petedunnite (CaZnSi2O6) (space group C2/c) by r²SCAN+rVV10 → static dielectric constant κ 9
D022 Pd3Tl by anisotropic Eliashberg theory in r²SCAN → anisotropic Migdal–Eliashberg critical temperature Tc calculated with r²SCAN 0.0 K
CdHfCl6 (space group P-31c) by HSE06+D3 → magnetization M 0.0 Bohr magnetons per atom
MoH2 (space group Fm-3m) by isotropic Eliashberg theory in PBEsol → superconducting transition temperature from isotropic Eliashberg theory 9.6 K
LiBiSe2 (space group I41/amd) by HSE06 → calculated electronic band gap 0.8 eV
ThTi2O6 (space group C2/m) by HSE06, of the electrons alone, at long wavelengths → double refraction 0.094, refractive index 2.146
Mg2CuTl (space group Fm-3m) by a learned potential, on a structure that the potential relaxed and DFT didn't → volume of the MLFF-optimized structure without DFT optimization 18.80 Å³/atom, MLIP formation energy (MLIP-relaxed structure, no DFT relaxation) -0.020 eV atom⁻¹, MLIP energy above competing phases (MLIP-relaxed structure, no DFT relaxation) 85 meV per atom
LiCu3Ga2 (space group P-3m1) by r2SCAN → signed distance to the hull of all other phases (positive above) 33 meV per atom, N(EF) 0.20 per eV per atom
orthorhombic CdP2 by r2SCAN → calculated EP at the smallest direct gap 0.08 eV, calculated offset of the absorption edge above Eg 0.35 eV
ScPd3H2 (space group I4/mmm) by r2SCAN → ΔHf -0.6 eV atom⁻¹
ErPO4 (space group I41/amd) by r2SCAN → mean atomic volume 12 Å³/atom [expt.: volume = 11.73 Å³/atom (diffraction)]
BaY2Bi4Te2 (space group P4mm) by rev-vdW-DF2 → mean atomic volume 33 Å³/atom
LaNiP (space group P63/mmc) by phonons alone in r²SCAN, at 300 K → r2SCAN electron mean free path at 300 K 4.8 nm
YP12I3 (space group P-1) by HSE06 → calculated minimum vertical gap between the valence and conduction bands 0.86 eV, calculated band gap including spin-orbit coupling 0.86 eV
Ca2HfO4 (space group Pbam) by r²SCAN, averaged at 300 K → average hole effective mass 2.74 m₀
NaPt2Al (space group I4/mmm) by r2SCAN → magnetization M 0.0 Bohr magnetons per atom